Simulation summary

Formula	Space group	System	Method	Remark	Result	experiment
HfFeGa2	Cmcm	-	GAM	-	density of states within about 0.2 eV of the Fermi level 0.867 states/eV per atom; spin polarisation near the Fermi level -68.73 %; largest spin moment on one atom 2.036 μB	-
FeBi2	I4/mcm	+−+− spin arrangement	PBEsol	-	net moment 0.0 μB per atom	-
RhCo3Ni2Ga6	I4/mmm	+3% biaxial strain in the (110) plane, other dimensions held	r²SCAN	-	mean distance to the nearest neighbour 2.556 Å; shortest distance from Co to its first shell of neighbours 2.548 Å; longest distance from Co to its first shell of neighbours 2.586 Å	-
MnFe2Al	F-43m	-	r²SCAN	not the ground state	elastic constant C12 135.4 GPa; elastic constant C44 117.7 GPa; largest spin moment on one atom 3.358 μB; Poisson's ratio (Hill average) 0.313; longitudinal speed of sound in a polycrystal 6.128 km/s; transverse speed of sound in a polycrystal 3.198 km/s	-
Sn2TeS6	P-31m	-	HSE06+D3(BJ)	-	theoretical band gap 1.4 eV	-
CrAl2S4	P-1	-	PBEsol+DMFT	-	largest lasting moment of a d shell in the paramagnet 3.861 μB; largest instantaneous moment of a d shell 3.961 μB	-
Fe2Co4Si3Ge	Pmm2	ε_[001] = +2%, uniaxial	vdW-DF-cx	-	density of states within about 0.2 eV of the Fermi level 0.775 states/eV per atom; spin polarisation near the Fermi level -27.82 %; largest spin moment on one atom 1.982 μB	-
ScZrP2	R-3m	ε_[0001] = +2.4%, uniaxial	r²SCAN	-	lattice constant a 3.716 Å; lattice constant c 18.86 Å; density 4.376 g/cm³; mean distance to the nearest neighbour 2.659 Å; shortest distance from P to its first shell of neighbours 2.658 Å; longest distance from P to its first shell of neighbours 2.661 Å	-
Mg3Au2Zn	Cmmm	ε_[010] = -3%, uniaxial	r²SCAN	-	longest distance from Au to its first shell of neighbours 3.512 Å; mean transverse strain 1.003 %	-
Ag5Zn4	I4/mmm	-	PET-OMat-S (machine-learned potential)	-	volume 17 Å³ per atom	-
TaRuCoGa	F-43m	+2% biaxial strain in the (111) plane	PET-OMat-S (machine-learned potential)	-	volume 15 Å³ per atom	-
ramsdellite TiO2	Pnma	-1.5% uniaxial strain along [010]	HSE06	-	lattice constant a 9.449 Å; lattice constant b 2.910 Å; lattice constant c 4.916 Å; density 3.925 g/cm³; mean distance to the nearest neighbour 1.883 Å; shortest distance from Ti to its first shell of neighbours 1.881 Å	TiO2 (Pnma): a = 9.459, b = 2.958, c = 4.902 Å (diffraction, on the paper's own axes); unstrained TiO2 (TiO2-R (ramsdellite), Pnma): density = 3.87 g/cm³
Ca3In2O6	I4/mmm	-	r2SCAN+rVV10	-	theoretical smallest direct gap 2.480 eV	-
triclinic tetrathiafulvalene (C6H4S4)	-	at 1 GPa	rVV10	-	volume 13 Å³ per atom	C6H4S4 (P-1) at ambient pressure: volume = 14.46 Å³/atom (100 K, diffraction)
Sn4SeS3Te4	Cm	-	r2SCAN+D3(BJ)	-	theoretical band gap 0.0 eV	-
AgScSe2	P3m1	same cell size and shape as AgAlSe2	HSE06	-	mean electron mass 0.61 electron masses	-
HfPdAu6	C2/m	ordered C2/m structure with 83% unlike-atom pairs	HSE06	doubtful: it includes the strain energy of another functional's geometry	energy of formation -0.3 eV per atom	-
Pb3Mg3S2Se4	Cm	-	HSE06	-	theoretical smallest direct gap 1.884 eV	-
LaYScGaC	Pmmm	ε_biax = -1.6% in the (001) plane	PET-OMat-S (machine-learned potential)	-	energy relative to the unstrained cell 5.646 meV/atom; mean in-plane stress, positive in tension -2.498 GPa	-
Zr6Co4Si3Ge3	Amm2	-	LDA	-	density of states within about 0.4 eV of the Fermi level 0.800 states/eV per atom	-
gamma-MgH2	Pbcn	-0.8% uniaxial strain along [010]	HSE06	-	volume 10 Å³ per atom	unstrained MgH2 (P42/mnm): volume = 10.27 Å³/atom (diffraction)
CaO2	C2/c	-	r²SCAN	doubtful	hole mass (harmonic mean over directions) 2.437 m_e	-
Hf6CuAuAl4	I4/mmm	-	r²SCAN	-	density of states within about 0.4 eV of the Fermi level 0.658 states/eV per atom	-
TiMo3S2Se4Te2	P3m1	-	SOGGA	-	net moment 0.0 μB per atom	-